First-principles data

Compound  Space group  Case  experimental value  Theory  Remark  Computed bandgap energy [eV]
BiTaO$_{4}$  No. 13  -  BiTaO4 (phase not stated): band gap 2.7 eV  HSEsol  -  3.78
C$_{5}$H$_{5}$ClIN  No. 11  -0.75% [001] uniaxial strain  -  r2SCANh  -  3.01
Hf$_{2}$ZrSnO$_{8}$  No. 111  -  -  DD-PBE0  -  5.87
Li2BaSiO4  I-42m  -  -  B3PW91  -  6.73
K$_{2}$Pb$_{2}$AsP  No. 160  -  -  GW (G₀W₀@PBE)  -  0.44
Hf$_{2}$ZrNbS$_{8}$  No. 156  +1.6% strain along [1-100], no Poisson relaxation  -  vdW-DF2  -  0.00
SrAlB$_{2}$O$_{6}$  No. 148  at a pressure of 4 GPa  -  r²SCAN  -  0.00
BeHgZn3Se5  C2  Imm2 order with 20% unlike pairs  -  HSE  -  1.86
Pt$_{2}$Pb$_{3}$Se$_{3}$Te$_{2}$  No. 166  -  -  r2SCAN-L  -  0.00
tetragonal Br₄Cl₂Cs₂Ru  I4/mmm, no. 139  -  -  HSE  -  1.58
Cu3Au-type Pt$_{3}$In  -  -1.6% [110] uniaxial strain  unstrained Pt3In (Cu3Au type, Pm-3m): band gap 0 eV (a metal, no gap)  OFR2  -  0.00
Nb$_{2}$GaC MAX phase  No. 194  -1% [0001] uniaxial strain  -  HISS+SOC  -  0.00
Pd$_{5}$AuC$_{2}$  No. 5  -  -  HSE03  -  0.00
Nb3Al2Mo4  P-3m1  -  -  GGA-PBEsol  -  0.00
Nb$_{2}$Co$_{2}$GaAs  No. 122  -  -  HSE  -  1.13
Ag$_{5}$SbO$_{4}$Se  No. 129  -  -  HSE  -  0.80
VCuGa2  P4/mmm  -  -  HSE  -  0.00
full-Heusler TiRu$_{2}$Si  -  -0.5% [110] uniaxial strain  unstrained TiRu2Si (Fm-3m): band gap 0.24 eV (polycrystal)  r²SCAN  doubtful: the gap is so narrow that the bands may be crossed or inverted  0.08
SrCF  No. 12  (001) plane strained biaxially by -3%  -  evGW0@r2SCAN  -  6.77
YBrClI  No. 2  +0.5% [010] uniaxial strain  -  RS-DDH  -  4.24
SrCaMgH$_{6}$  No. 156  -  -  HSEsol  -  3.16
cubic BiBr₆InRb₂  Fm3̄m, no. 225  on the lattice of Rb2InBiI6  -  HSE  -  2.47
CaLaIrZn  No. 38  -2.25% [001] uniaxial strain  -  HSE  -  0.00
Rb$_{2}$CaMgSb$_{2}$  No. 115  keeping the Rb$_{2}$CaMgBi$_{2}$ lattice  -  r²SCAN  -  1.50